Computed values

## orthorhombic Ag2CuSn [Pmm2], +3% biaxial strain in the (010) plane, other dimensions held
PBE+D3 results
density of states within about 0.2 eV of the Fermi level: 0.280 states/eV per atom
mean in-plane stress, positive in tension: 4.807 GPa

## hexagonal MoP
DFT (PBEsol) results
density of states within about 0.2 eV of the Fermi level: 0.378 states/eV per atom
mean Fermi velocity: 6.417 10⁵ m/s

## cubic Zr4CN3 [Pm-3m]
DFT (PBE) results
density of states within about 0.2 eV of the Fermi level: 0.299 states/eV per atom

## rhombohedral TaSi4C5 [R3m]
DFT (PBE) results
density of states within about 0.2 eV of the Fermi level: 0.240 states/eV per atom

## trigonal IrCuAl3 [P3m1], -1.2% biaxial strain in the (10-10) plane
DFT (PBEsol) results
density of states within about 0.2 eV of the Fermi level: 0.205 states/eV per atom

## orthorhombic ordered NiGe0.5Si0.5 [Pmc21], +3% uniaxial strain along [100]
DFT (PBE) results
density of states within about 0.2 eV of the Fermi level: 0.257 states/eV per atom

## trigonal V3Co2NiSi3 [P3m1], +1.6% uniaxial strain along [1-100], other dimensions held
DFT (PBE) results
density of states within about 0.2 eV of the Fermi level: 0.472 states/eV per atom
spin polarisation near the Fermi level: 42.32 %
largest spin moment on one atom: 0.531 μB
energy relative to the unstrained cell: 2.750 meV/atom
uniaxial stress, positive in tension: 4.199 GPa

## Fe3PdN [Pm-3m], +1.2% biaxial strain in the (001) plane
DFT (PBE) results
density of states within about 0.2 eV of the Fermi level: 0.847 states/eV per atom
spin polarisation near the Fermi level: -70.13 %
largest spin moment on one atom: 2.666 μB
energy relative to the unstrained cell: 3.393 meV/atom
mean in-plane stress, positive in tension: 3.852 GPa

## hexagonal MoReS4 [P-6m2]
vdW-DF-cx results
density of states within about 0.2 eV of the Fermi level: 0.570 states/eV per atom

## hexagonal Hf6FeGa2 [P-62m]
DFT-LDA results
density of states within about 0.2 eV of the Fermi level: 1.063 states/eV per atom

## TaNb3P4 [Pm], +1% uniaxial strain along [001], other dimensions held
DFT (PBE) results
density of states within about 0.2 eV of the Fermi level: 0.713 states/eV per atom
energy relative to the unstrained cell: 1.378 meV/atom
uniaxial stress, positive in tension: 2.480 GPa

## Ta2TiW2C5 [C2/m]
WC results
density of states within about 0.2 eV of the Fermi level: 0.336 states/eV per atom

## tetragonal Mn6SnGeC2 [P4/mmm]
DFT (r2SCAN) results
remark: doubtful: the average over energy may be far from the value at the Fermi level itself, and can even change the other way
density of states within about 0.2 eV of the Fermi level: 0.788 states/eV per atom
spin polarisation near the Fermi level: -38.28 %

## monoclinic Ag2PbSnS4 [C2/m]
revPBE results
density of states within about 0.2 eV of the Fermi level: 0.230 states/eV per atom

## tetragonal Zr2Sn3Al3 [P-4m2]
DFT-LDA results
density of states within about 0.2 eV of the Fermi level: 0.536 states/eV per atom

## orthorhombic BaSrRu2O6 [Amm2]
DFT (PBE) results
density of states within about 0.2 eV of the Fermi level: 0.593 states/eV per atom
spin polarisation near the Fermi level: -7.84 %
largest spin moment on one atom: 0.313 μB

## rhombohedral HfZrTiTe6 [R3]
rSCAN results
density of states within about 0.2 eV of the Fermi level: 0.335 states/eV per atom

## tetragonal FeNi [P4/mmm], on the lattice of FePd
DFT (PBE) results
density of states within about 0.2 eV of the Fermi level: 0.826 states/eV per atom
spin polarisation near the Fermi level: -54.70 %
largest spin moment on one atom: 2.837 μB
lab value: unstrained Fe0.5Ni0.5 (alloy, Fm-3m): ordered moment 2.54 μB (single crystal, for Fe, 300 K, disordered, neutron scattering)

## cubic RhCuAl2 [Fm-3m], +1.12% shear strain between [001] and [110]
DFT (PBE) results
density of states within about 0.2 eV of the Fermi level: 0.361 states/eV per atom
mean Fermi velocity: 8.358 10⁵ m/s
energy relative to the unstrained cell: 0.437 meV/atom

## rhombohedral PtFe [R-3m]
DFT-LDA results
density of states within about 0.2 eV of the Fermi level: 0.837 states/eV per atom
mean Fermi velocity: 4.247 10⁵ m/s
spin polarisation near the Fermi level: -32.77 %
largest spin moment on one atom: 2.718 μB
lab value: PtFe (P4/mmm): ordered moment 2.8 μB (for Fe)

## Ni2Ge [P63/mmc], on the lattice of Pd2Ge
DFT (PBE) results
density of states within about 0.2 eV of the Fermi level: 0.921 states/eV per atom
spin polarisation near the Fermi level: -3.38 %
largest spin moment on one atom: 0.062 μB

## face-centered tetragonal In
DFT (PBE) results
density of states within about 0.2 eV of the Fermi level: 0.474 states/eV per atom
mean Fermi velocity: 14.39 10⁵ m/s
elastic constant C11: 34.75 GPa
elastic constant C12: 34.55 GPa
elastic constant C13: 37.25 GPa
elastic constant C33: 36.09 GPa
lab value: C11 45.4 GPa (body-centered tetragonal, single crystal, 298 K, adiabatic), C12 39.44 GPa (tetragonal), C13 41.51 GPa (bct, single crystal, 300 K), C33 44.4 GPa (single crystal, 293 K)

## VNi3GeSi3 [Pm]
DFT (PBE) results
density of states within about 0.2 eV of the Fermi level: 0.514 states/eV per atom

## 4H-Cu [P63/mmc]
vdW-DF2 results
density of states within about 0.2 eV of the Fermi level: 0.301 states/eV per atom
mean Fermi velocity: 10.56 10⁵ m/s

## MnPdPtNi [Pmmm]
DFT (PBEsol) results
density of states within about 0.2 eV of the Fermi level: 0.943 states/eV per atom
spin polarisation near the Fermi level: -2.48 %
largest spin moment on one atom: 3.600 μB

## monoclinic Rh2NiCu [Cm]
DFT (r2SCAN) results
density of states within about 0.2 eV of the Fermi level: 1.331 states/eV per atom
mean Fermi velocity: 2.195 10⁵ m/s

## hexagonal Ti2NI [P-6m2]
MS2 results
density of states within about 0.2 eV of the Fermi level: 0.743 states/eV per atom
mean Fermi velocity: 2.403 10⁵ m/s

## monoclinic IrCoNi2Si4 [Pm]
DFT (PBE) results
density of states within about 0.2 eV of the Fermi level: 0.356 states/eV per atom

## orthorhombic Ti2OTeCl2 [Pmm2]
LDA+U results
density of states within about 0.2 eV of the Fermi level: 0.572 states/eV per atom

## hexagonal HfWN2 [P-6m2]
DFT (PBEsol) results
density of states within about 0.2 eV of the Fermi level: 0.184 states/eV per atom
mean Fermi velocity: 2.836 10⁵ m/s

## monoclinic Ag3Cu3Sn2 [Pm], +0.8% biaxial strain in the (001) plane
DFT-LDA results
density of states within about 0.2 eV of the Fermi level: 0.240 states/eV per atom

## orthorhombic ordered TaSi0.5Ge0.5 [Pmm2], +0.5% uniaxial strain along [010]
DFT (r2SCAN) results
density of states within about 0.2 eV of the Fermi level: 0.336 states/eV per atom
mean Fermi velocity: 7.319 10⁵ m/s
energy relative to the unstrained cell: 0.213 meV/atom
uniaxial stress, positive in tension: 0.852 GPa